Simulation summary

| crystal | symmetry | method | computed band gap [eV] | experimental value |
|---|---|---|---|---|
| CrB-type SrGe | - | GGA-PBE | 0.00 | - |
| LiSrSb | P63/mmc, No. 194 | LAK | 1.29 | - |
| Sr2NiN2 | I4/mmm, No. 139 | r²SCAN | 1.21 | - |
| ordered PdSe0.5S1.5 | P1, No. 1 | HSE | 1.39 | - |
| Gd2AuAl6Si4 | R-3m, No. 166 | GGA-PBE | 0.00 | - |
| defect chalcopyrite CdAl2S4 | I-4, No. 82 | HSEsol | 3.92 | band gap 3.82 eV (single crystal, 295 K, transmittance and reflectance) |
| Cs2AgScCl6 | Fm-3m, No. 225 | r²SCAN+rVV10 | 3.58 | - |
| Cu3TaSeS3 | R3m | HSE | 2.82 | - |